C8H6Se2 (#14), external pressure of 4 GPa / HSE06+D3 / longest distance from Se to its first shell of neighbours: 1.862 Å / change in volume: -19.66 %
Sc4SbTe2Se (#139) / PBEsol / density of states within about 0.2 eV of the Fermi level: 0.584 states/eV per atom
AlGaNAs (#25), Pmm2 site ordering, fraction of unlike pairs = 44% / r²SCAN / volume: 16 Å³ per atom
Wadsley–Roth Nb12WO33, (100) plane strained biaxially by +1% / HSE06 / lattice constant a: 22.22 Å / lattice constant b: 3.848 Å / lattice constant c: 17.95 Å / density: 4.755 g/cm³ / mean distance to the nearest neighbour: 1.846 Å / shortest distance from Nb to its first shell of neighbours: 1.774 Å [measured: Nb12WO33 (C2): a = 22.3, b = 3.828, c = 17.749 Å (single crystal, single-crystal X-ray diffraction, on the paper's own axes)]
Zn4NiCuGa2 (P4/mmm) / r²SCAN / density: 7.826 g/cm³ / mean distance to the nearest neighbour: 2.530 Å / lattice constant a: 4.674 Å / lattice constant c: 5.082 Å / mean distance from the Zn site to its 14 nearest neighbours: 2.827 Å
ZrCu3S4 (#215) / PET-OMat-S (machine-learned potential) / longitudinal speed of sound in a polycrystal: 3.993 km/s / transverse speed of sound in a polycrystal: 2.247 km/s / elastic Debye temperature: 266.4 K
TiAlO3 (#62), [010] axis strained uniaxially by +3% / vdW-DF2 / density of states within about 0.4 eV of the Fermi level: 0.399 states/eV per atom / spin polarisation near the Fermi level: 96.06 % / largest spin moment on one atom: 0.909 μB
V2SnO6 (#162), (11-20)-layered antiferromagnetic order / LDA / density of states within about 0.4 eV of the Fermi level: 0.340 states/eV per atom / largest spin moment on one atom: 0.000 μB
YCu2O4 (#88), (001) plane strained biaxially by -1.5% / r²SCAN / strain normal to the (001) plane: 0.887 %
Co2NiCuAl4 (#25) / MACE-MPA-0 (machine-learned potential) / bulk modulus: 170 GPa
In2Ge2S7 (#227) / SevenNet-0 (machine-learned potential) / longitudinal speed of sound in a polycrystal: 5.028 km/s / transverse speed of sound in a polycrystal: 2.100 km/s / elastic Debye temperature: 257.2 K
Na2MgH4 (#139) / r²SCAN / bulk modulus: 33 GPa